Calculated properties

Task: estimate the DFT (r2SCAN) result for AgYCaSrSe4 (#10) ((001) plane strained biaxially by +0.8%).
Answer: lattice parameter a 7.265 Å, cell parameter along the b axis 4.243 Å, unit-cell edge length c 7.315 Å, theoretical density 5.005 g/cm^3, mean nearest-neighbour distance 2.924 Å and shortest Se–neighbor distance in the first coordination shell 2.863 Å

Q: What does DFT (r2SCAN) give for InAg3Sr2 (#8) (1 GPa)?
A: The lattice parameter a is 11.04 Å, the cell parameter along the b axis is 4.897 Å, the unit-cell edge length c is 7.776 Å, the theoretical density is 6.529 g/cm^3, the mean nearest-neighbour distance is 2.982 Å and the shortest Ag–neighbor distance in the first coordination shell is 2.815 Å.

In the lab, SiS2 (Ibam) shows a = 5.564 Å (structure determination, on the paper's own axes). In the lab, unstrained SiS2 (orthorhombic, Ibam) shows a density of 2.02 g/cm³.
Q: What does HSE06+D3 give for orthorhombic SiS2 (Ibam) (-0.5% uniaxial strain along [100])?
A: The lattice parameter a is 5.538 Å, the cell parameter along the b axis is 10.20 Å, the unit-cell edge length c is 5.534 Å, the theoretical density is 1.959 g/cm^3, the mean nearest-neighbour distance is 2.125 Å and the shortest S–neighbor distance in the first coordination shell is 2.125 Å.

Task: estimate the DFT (r2SCAN) result for Si4CGe3 (Amm2) (at 9 GPa).
Answer: lattice parameter a 3.636 Å, cell parameter along the b axis 7.273 Å, unit-cell edge length c 10.31 Å, theoretical density 4.170 g/cm^3, mean nearest-neighbour distance 2.114 Å and shortest Si–neighbor distance in the first coordination shell 1.932 Å

Task: estimate the DFT (r2SCAN) result for Al3NAs2 (#119) (+0.75% strain applied along the [110] axis).
Answer: lattice parameter a 3.739 Å, unit-cell edge length c 15.25 Å, theoretical density 3.816 g/cm^3, mean nearest-neighbour distance 2.216 Å, shortest Al–neighbor distance in the first coordination shell 2.042 Å and d_max from Al to its first coordination shell 2.390 Å

Q: What does DFT (r2SCAN) give for BiLaNa2S4 (#10) (+1% strain applied along the [100] axis)?
A: The lattice parameter a is 7.165 Å, the cell parameter along the b axis is 4.132 Å, the unit-cell edge length c is 7.144 Å, the theoretical density is 4.357 g/cm^3, the mean nearest-neighbour distance is 2.881 Å and the shortest La–neighbor distance in the first coordination shell is 2.883 Å.

Experimentally, RhBr3 (C2/m) has a = 6.27, b = 10.85, c = 6.35 Å (cell quoted from ICSD 28245, on the paper's own axes). Experimentally, RhBr3 (monoclinic, C2/m) at ambient pressure has a density of 5.56 g/cm³.
Task: estimate the HSE06+D3 result for RhBr3 (C2/m) (at 4 GPa).
Answer: lattice parameter a 6.137 Å, cell parameter along the b axis 10.65 Å, unit-cell edge length c 6.018 Å, theoretical density 6.120 g/cm^3, mean nearest-neighbour distance 2.446 Å and shortest Rh–neighbor distance in the first coordination shell 2.443 Å

Task: estimate the DFT (r2SCAN) result for RhCoTa (#12) ((001) plane strained biaxially by -0.5%).
Answer: lattice parameter a 8.178 Å, cell parameter along the b axis 3.844 Å, unit-cell edge length c 5.360 Å, theoretical density 13.88 g/cm^3, mean nearest-neighbour distance 2.566 Å and shortest Rh–neighbor distance in the first coordination shell 2.625 Å

Task: estimate the DFT (r2SCAN) result for GaMg2Si (#38) (-2.25% strain applied along the [100] axis).
Answer: lattice parameter a 3.827 Å, cell parameter along the b axis 4.116 Å, unit-cell edge length c 9.598 Å, theoretical density 3.216 g/cm^3, mean nearest-neighbour distance 2.573 Å and shortest Ga–neighbor distance in the first coordination shell 2.437 Å

Task: estimate the HSE06+D3 result for SiH3I (#31) (4.5 GPa).
Answer: lattice parameter a 6.381 Å, cell parameter along the b axis 5.666 Å, unit-cell edge length c 4.046 Å, theoretical density 3.588 g/cm^3, mean nearest-neighbour distance 1.661 Å and shortest H–neighbor distance in the first coordination shell 1.470 Å

Q: What does DFT (r2SCAN) give for Bi4Ga4CdTe (#160) ((11-20) plane strained biaxially by +1.5%)?
A: The lattice parameter a is 4.556 Å, the unit-cell edge length c is 56.37 Å, the theoretical density is 6.746 g/cm^3, the mean nearest-neighbour distance is 2.760 Å, the shortest Cd–neighbor distance in the first coordination shell is 2.860 Å and the d_max from Cd to its first coordination shell is 2.899 Å.

Task: estimate the DFT (r2SCAN) result for HfNiCuAl (Imm2).
Answer: lattice parameter a 4.314 Å, cell parameter along the b axis 4.311 Å, unit-cell edge length c 6.094 Å, theoretical density 9.603 g/cm^3, mean nearest-neighbour distance 2.639 Å and mean bond length at the Ni site for 8-fold coordination 2.640 Å

Task: estimate the DFT (r2SCAN) result for ordered Hg0.75Zn0.25Te (#6) (-3.6% strain applied along the [100] axis).
Answer: lattice parameter a 7.230 Å, cell parameter along the b axis 4.598 Å, unit-cell edge length c 7.970 Å, theoretical density 7.381 g/cm^3, mean nearest-neighbour distance 2.731 Å and shortest Te–neighbor distance in the first coordination shell 2.628 Å

Task: estimate the DFT (r2SCAN) result for Bi2SnAu3 (#139).
Answer: lattice parameter a 4.122 Å, unit-cell edge length c 17.52 Å, theoretical density 12.58 g/cm^3 and mean nearest-neighbour distance 2.870 Å

Q: What does DFT (r2SCAN) give for Ni3Ag3Sn2 (P-6m2)?
A: The lattice parameter a is 5.707 Å, the unit-cell edge length c is 4.437 Å, the theoretical density is 9.778 g/cm^3 and the mean nearest-neighbour distance is 2.706 Å.

Task: estimate the DFT (r2SCAN) result for ordered AlP0.8As0.2 (#119) (3 GPa).
Answer: lattice parameter a 3.859 Å, unit-cell edge length c 27.24 Å, theoretical density 2.732 g/cm^3, mean nearest-neighbour distance 2.356 Å, shortest Al–neighbor distance in the first coordination shell 2.350 Å and d_max from Al to its first coordination shell 2.406 Å

In the lab, ScAl3 (Pm-3m) shows a density of 3.032 g/cm³ (X-ray density).
Task: estimate the DFT (r2SCAN) result for ScAl3 (R-3m).
Answer: lattice parameter a 5.768 Å, unit-cell edge length c 7.101 Å, theoretical density 3.066 g/cm^3, mean nearest-neighbour distance 2.884 Å and mean bond length at the Sc site for 12-fold coordination 2.889 Å

Q: What does DFT (r2SCAN) give for AlGaS2Se (#8) (-1.2% strain applied along the [010] axis)?
A: The lattice parameter a is 12.43 Å, the cell parameter along the b axis is 3.703 Å, the unit-cell edge length c is 5.501 Å, the theoretical density is 3.478 g/cm^3, the mean nearest-neighbour distance is 2.259 Å and the shortest S–neighbor distance in the first coordination shell is 2.180 Å.

Q: What does DFT (r2SCAN) give for NbTa2TiC2 (#6)?
A: The lattice parameter a is 4.938 Å, the cell parameter along the b axis is 3.091 Å, the unit-cell edge length c is 5.378 Å, the theoretical density is 10.66 g/cm^3, the mean nearest-neighbour distance is 2.169 Å and the conventional unit cell angle β is 90.72 deg.

Q: What does r2SCAN+D3(BJ) give for TlSiS3 (#162) ((0001) plane strained biaxially by +0.5%)?
A: The lattice parameter a is 6.353 Å, the unit-cell edge length c is 6.532 Å, the theoretical density is 4.781 g/cm^3, the mean nearest-neighbour distance is 2.257 Å, the shortest Si–neighbor distance in the first coordination shell is 2.129 Å and the d_max from Si to its first coordination shell is 2.297 Å.

Q: What does DFT (r2SCAN) give for Ga2Sb (#194) (+2.4% strain applied along the [0001] axis)?
A: The lattice parameter a is 5.004 Å, the unit-cell edge length c is 6.157 Å, the theoretical density is 6.496 g/cm^3, the mean nearest-neighbour distance is 2.952 Å, the shortest Ga–neighbor distance in the first coordination shell is 2.889 Å and the d_max from Ga to its first coordination shell is 3.274 Å.

Experiment gives VBiPbO5 (P-1) a = 5.609, b = 7.111, c = 7.298 Å (298 K, X-ray and neutron diffraction, on the paper's own axes).
Task: estimate the DFT (r2SCAN) result for alpha-VBiPbO5 (-0.5% strain applied along the [001] axis) (remark: doubtful: two programs disagree under PBEsol).
Answer: lattice parameter a 5.909 Å

Q: What does DFT (r2SCAN) give for Pd2NiTi (#123) (9 GPa)?
A: The lattice parameter a is 3.772 Å, the unit-cell edge length c is 3.694 Å, the theoretical density is 10.09 g/cm^3, the mean nearest-neighbour distance is 2.640 Å, the shortest Ni–neighbor distance in the first coordination shell is 2.640 Å and the d_max from Ni to its first coordination shell is 2.667 Å.

Task: estimate the DFT (r2SCAN) result for Cu2RbCs3P2 (#6) ((100) plane strained biaxially by -2.4%).
Answer: lattice parameter a 6.499 Å, cell parameter along the b axis 6.093 Å, unit-cell edge length c 6.836 Å, theoretical density 4.403 g/cm^3, mean nearest-neighbour distance 2.895 Å and shortest Rb–neighbor distance in the first coordination shell 3.512 Å

Q: What does DFT (r2SCAN) give for In3AlN3Sb (Cm)?
A: The lattice parameter a is 7.640 Å, the cell parameter along the b axis is 7.440 Å, the unit-cell edge length c is 6.117 Å, the theoretical density is 6.280 g/cm^3, the mean nearest-neighbour distance is 2.105 Å and the conventional unit cell angle β is 125.5 deg.

Measurements on AgTi (P4/mmm) find a = 2.902, c = 4.077 Å (diffraction).
Task: estimate the DFT (r2SCAN) result for AgTi (#123).
Answer: lattice parameter a 2.812 Å, unit-cell edge length c 4.243 Å, theoretical density 7.706 g/cm^3, mean nearest-neighbour distance 2.812 Å and mean bond length at the Ag site for 12-fold coordination 2.876 Å

Task: estimate the hybrid DFT (HSE06) result for Cd3MgS2Se2 (#160) ((0001) plane strained biaxially by +1%).
Answer: lattice parameter a 3.938 Å, unit-cell edge length c 37.94 Å, theoretical density 5.706 g/cm^3, mean nearest-neighbour distance 2.747 Å, shortest S–neighbor distance in the first coordination shell 2.672 Å and d_max from S to its first coordination shell 2.769 Å

Task: estimate the DFT (r2SCAN) result for CuRhZrSc (#216).
Answer: lattice parameter a 6.503 Å, theoretical density 7.309 g/cm^3, mean nearest-neighbour distance 2.816 Å, shortest Cu–neighbor distance in the first coordination shell 2.816 Å and d_max from Cu to its first coordination shell 2.816 Å

Q: What does hybrid DFT (HSE06) give for Zn4Hg2S3Se3 (#156) (-1% strain applied along the [0001] axis)?
A: The lattice parameter a is 4.058 Å, the unit-cell edge length c is 19.68 Å, the theoretical density is 5.891 g/cm^3, the mean nearest-neighbour distance is 2.409 Å, the shortest Zn–neighbor distance in the first coordination shell is 2.328 Å and the d_max from Zn to its first coordination shell is 2.478 Å.

Task: estimate the DFT (r2SCAN) result for AlGa2ScN4 (#65) ((010) plane strained biaxially by +3%).
Answer: lattice parameter a 6.210 Å, cell parameter along the b axis 8.271 Å, unit-cell edge length c 3.112 Å, theoretical density 5.556 g/cm^3, mean nearest-neighbour distance 2.043 Å and shortest Ga–neighbor distance in the first coordination shell 2.069 Å

Q: What does DFT (r2SCAN) give for InAlPSb (Pmm2)?
A: The lattice parameter a is 4.212 Å, the cell parameter along the b axis is 4.285 Å, the unit-cell edge length c is 6.040 Å, the theoretical density is 4.486 g/cm^3, the mean nearest-neighbour distance is 2.530 Å and the shortest Al–neighbor distance in the first coordination shell is 2.443 Å.

Task: estimate the hybrid DFT (HSE06) result for LiGaSSe (I212121) (-2% biaxial strain in the (010) plane).
Answer: lattice parameter a 5.541 Å, cell parameter along the b axis 5.894 Å, unit-cell edge length c 10.37 Å, theoretical density 3.680 g/cm^3, mean nearest-neighbour distance 2.351 Å and d_max from Ga to its first coordination shell 2.398 Å